Poisson's ratio: theory against experiment

fluorite CdF2
- lab: 0.36 (fluorite, 295 K, Hill average of single-crystal constants, ultrasonic pulse)
- lab: 0.358 (fluorite, 295 K, Hill average of single-crystal constants, ultrasonic pulse)
- calculated, DFT (PBEsol): 0.368
- calculated, HSE06 hybrid DFT: 0.364
- calculated, DFT (PBE): 0.368

kyanite (Al2SiO5)
- lab: 0.241 (polycrystal, 97.6% dense, ultrasonic Vp/Vs at 0.2 GPa)
- calculated, r2SCAN meta-GGA: 0.22

Th (Fm-3m)
- lab: 0.27 (fcc (α-Th), 298 K, annealed)
- lab: 0.26 (fcc, polycrystal, derived from measured elastic moduli)
- lab: 0.265
- lab: 0.258 (fcc)
- calculated, r2SCAN meta-GGA: 0.2

β-Ga2O3
- lab: 0.295 (β, 298 K, Voigt average of measured single-crystal stiffnesses)
- lab: 0.31 (single crystal, resonant ultrasound spectroscopy)
- calculated, HSE06 hybrid DFT: 0.308
- calculated, DFT (PBE): 0.308
- calculated, PBE0: 0.309

orthorhombic perovskite SrZrO3 (Pnma)
- lab: 0.25
- calculated, DFT (PBEsol): 0.268
- calculated, r2SCAN meta-GGA: 0.26
- calculated, MACE-MPA-0 (machine-learned potential): 0.268

Cr2GeC MAX phase (P63/mmc)
- lab: 0.29 (ultrasound)
- calculated, HSE06 hybrid DFT: 0.236
- calculated, r2SCAN meta-GGA: 0.158
- calculated, DFT (PBEsol): 0.308

spessartine (Mn3Al2Si3O12)
- lab: 0.274 (garnet, 298 K, Hill average from single-crystal constants, resonance)
- calculated, r2SCAN meta-GGA: 0.276
- calculated, DFT (PBEsol): 0.288
- calculated, DFT-LDA: 0.292

cadmoselite (CdSe)
- lab: 0.37
- lab: 0.38 (polycrystal, 295 K, from pulse-echo speeds of sound)
- calculated, DFT (PBEsol): 0.37
- calculated, PBE0: 0.354
- calculated, HSE06 hybrid DFT: 0.354